Simulation summary

ytterbium(II) bromide (YbBr2) (space group Pbca, #61) was studied in r²SCAN, where its calculated band gap equals 1.07 eV.

Within HISS, the BaCeN2(11-20) surface (space group P63/mmc, #194) (slab thickness = 3.6 Å) is found to have a calculated band gap of 1.42 eV.

Within revTPSS, a 2D form of 2H-tungsten ditelluride (layer count 4) is found to have a calculated band gap of 0.96 eV. As measured, WTe2 (6-layer polytype, Pmn21) has a band gap of 0.03 eV (film, doped, 2 layers, 10 K, ARPES).

Within N12, Y5Ga4 (space group C2/m, #12) is found to have a calculated band gap of 0.00 eV.

Ba6O5F (space group C2/m) was studied in HSE06, where its calculated band gap equals 0.00 eV.

Within HSE06, the TiMoSi4(001) surface (space group C2/m, #12) (slab thickness = 7.1 Å) is found to have a calculated band gap of 0.00 eV.

the Zn2PAt(110) surface (space group I-42d, #122) (slab thickness = 4.2 Å) was studied in HSE12, where its calculated band gap equals 3.37 eV.

the CaSnTeO6(11-20) surface (space group P312, #149) (slab thickness = 7.9 Å) was studied in HISS, where its calculated band gap equals 3.98 eV.

A (10-10)-cut slab of La3In2Ge (about 9 Å thick, orientation given in the ordered crystal's axes, with magnesium in place of the outermost indium) was studied in HSE06 (remark: doubtful: the run may have ended in a false, metastable or unconverged electronic or spin state), where its calculated band gap equals 0.00 eV.

A (001)-cut slab of Lu2ZrO5 (about 11 Å thick, orientation given in the ordered crystal's axes, with lanthanum in place of the outermost lutetium) was studied in vdW-DF2, where its calculated band gap equals 2.62 eV.

Within HSE06, HfTi2C (space group Cmmm, #65) is found to have a calculated band gap of 0.00 eV.

Within HSE06, the La2PtSe(11-20) surface (space group P63/mmc, #194) (slab thickness = 6.2 Å) is found to have a calculated band gap of 0.33 eV.

the La3ScZn4(110) surface (space group P4/mmm, #123) (slab thickness = 4.9 Å) was studied in HSE06, where its calculated band gap equals 0.00 eV.

Within HSEsol, yttrium fluoroselenide (YSeF) (space group P4/nmm, #129) is found to have a calculated band gap of 1.74 eV.

Within HISS, the CoNiCu(110) surface (space group P4mm, #99) (slab thickness = 6.9 Å) is found to have a calculated band gap of 0.00 eV.

YAP (yttrium orthoaluminate) was studied in LDA, where its calculated band gap equals 5.59 eV.